Simulation summary

Experiment gives B2Ta (P6/mmm) a Debye temperature of 452 K (calorimetric, low-temperature heat capacity). AlB2-type B2Ta in P6/mmm was studied in r2SCAN+rVV10, where its longitudinal speed of sound equals 6.97 km/s, its transverse speed of sound equals 4.12 km/s and its Debye temperature equals 649 K.
Measurements on CsO12Se2Ta3 (P-3m1) find a = 5.515, c = 10.571 Å (293 K, diffraction). trigonal CsO12Se2Ta3 in P-3m1 was studied in LAK, where its lattice constant a equals 5.575 Å and its lattice constant c equals 10.571 Å.
In experiments on O2Sr (I4/mmm), the volume is 13.76 Å³/atom (diffraction). Within DFT (PBE), tetragonal O2Sr in I4/mmm is found to have a volume of 14.4 Å³/atom.
Experimentally, As2Ir (P21/c) has a volume of 17.34 Å³/atom (diffraction). Within SCAN, iridarsenite (As2Ir) is found to have a volume of 17.3 Å³/atom.
cubic IrSb3 in Im-3 (r²SCAN-relaxed geometry) was studied in PBEsol-1/2, where its calculated band gap equals 0.20 eV.
Experimentally, BFe2O12P3 (P63/m) has a = 8.031, c = 7.409 Å (293 K, diffraction). hexagonal BFe2O12P3 in P6_3/m was studied in HSE06 hybrid DFT, where its lattice constant a equals 8.087 Å and its lattice constant c equals 7.441 Å.
As measured, As2Os (Pnnm) has an optical gap of 0.9 eV (at 300 K, by optical reflection, on a polycrystal). Within G₀W₀@r2SCAN, marcasite-type As2Os (r²SCAN-relaxed geometry) is found to have a calculated band gap of 1.00 eV.
As measured, LaOs2 (Fd-3m) has a volume of 19.29 Å³/atom (diffraction). Within r2SCAN0, hexagonal LaOs2 in P6_3/mmc is found to have a volume of 18.9 Å³/atom.
Within HSE06, corrected for spin-orbit coupling, hexagonal BBi3O9Te in P6_3 is found to have a formation energy of -1.30 eV/atom.
Within r2SCAN with independent particles and HSE06's gap, at long wavelengths, tetragonal Bi2O2Se in I4/mmm (r²SCAN-relaxed geometry) is found to have a refractive index of 3.19 and a birefringence of 0.327.
In experiments on BiIO (P4/nmm), a = 3.984, c = 9.128 Å (tetragonal). Within DFT (PBEsol), matlockite-type BiIO is found to have a lattice constant a of 3.976 Å and a lattice constant c of 9.315 Å.
Within B3LYP, K3SbS4 in Cmc21 is found to have a highest phonon at Γ with LO-TO splitting of 381 cm⁻¹.
In the lab, B2Mg (P6/mmm) shows a shear modulus of 115.6 GPa (polycrystal, 295 K, resonant ultrasound spectroscopy), a Young's modulus of 273.5 GPa (ceramic, resonant ultrasound spectroscopy) and a Poisson's ratio of 0.183 (ceramic, resonant ultrasound spectroscopy). hexagonal B2Mg was studied in revTPSS, where its isotropic shear modulus equals 125 GPa, its isotropic Young's modulus equals 294 GPa, its isotropic Poisson's ratio equals 0.175, its elastic constant C11 equals 432 GPa, its elastic constant C12 equals 57.6 GPa and its elastic constant C13 equals 37.9 GPa.
When BiO9SmW2 (Pnma) is measured, a = 32.38, b = 5.664, c = 3.996 Å (293 K, diffraction, on the paper's own axes). orthorhombic BiO9SmW2 in Pnma was studied in SCAN, where its lattice constant a equals 32.333 Å, its lattice constant b equals 5.647 Å and its lattice constant c equals 4.010 Å.
Within r2SCAN+rVV10, chalcopyrite CdP2Si is found to have a highest phonon at Γ with LO-TO splitting of 508 cm⁻¹.
Experiment gives SZn (P63mc) a shear modulus of 33.3 GPa (single crystal), a Young's modulus of 87.3 GPa (single crystal), a Poisson's ratio of 0.31 (single crystal), a C11 of 124 GPa (single crystal, ultrasonic), a C12 of 59 GPa (single crystal, ultrasonic) and a C13 of 50.9 GPa. Within r2SCAN+D4, 2H-SZn is found to have an isotropic shear modulus of 35.3 GPa, an isotropic Young's modulus of 92.4 GPa, an isotropic Poisson's ratio of 0.309, an elastic constant C11 of 130 GPa, an elastic constant C12 of 61.1 GPa and an elastic constant C13 of 46.7 GPa.
Experiment gives CdS (P63mc) a band gap of 2.5 eV. wurtzite CdS (geometry optimized at the r²SCAN+rVV10 level) was studied in evGW0, where its calculated band gap equals 2.63 eV.
In experiments on CoO3Ti (R-3), the electronic permittivity is 5.18 (ilmenite, single crystal, in the basal plane, 300 K, far-infrared reflectivity fit). Within r2SCAN+U with independent particles and HSE06's gap, ilmenite-type CoO3Ti (structure optimized with r2SCAN+U) is found to have an electronic permittivity of 5.18.
Measurements on ZrC (Fm-3m) find a bulk modulus of 223 GPa (rock salt, single crystal, from measured single-crystal elastic constants). Within PET-MAD, Reuss's bound at 300 K, on a structure that the potential relaxed and DFT didn't, rock-salt ZrC in Fm-3m is found to have a bulk modulus of 207 GPa.
orthorhombic CsLu7Se11 in Cmce was studied in DFT (PBEsol), where its formation energy equals -1.79 eV/atom.
Within B3LYP, B2 AlSc in Pm-3m is found to have a formation energy of -0.51 eV/atom.
Experimentally, B3CsO5 (P212121) has a = 6.213, b = 8.521, c = 9.17 Å (diffraction, on the paper's own axes). Within DFT (PBEsol), orthorhombic B3CsO5 in P2_12_12_1 is found to have a lattice constant a of 5.829 Å, a lattice constant b of 8.404 Å and a lattice constant c of 10.015 Å.
Within optB86b-vdW, hexagonal Co3Nb in P6_3mc is found to have a lattice constant a of 4.675 Å and a lattice constant c of 15.312 Å.
When BaGa4Se7 (Pc) is measured, a = 7.625, b = 6.511, c = 14.702 Å (X-ray diffraction, on the paper's own axes). BaGa4Se7 in Pc was studied in vdW-DF2, where its lattice constant a equals 7.973 Å, its lattice constant b equals 6.829 Å, its lattice constant c equals 15.367 Å and its cell angle β equals 121.07 degrees.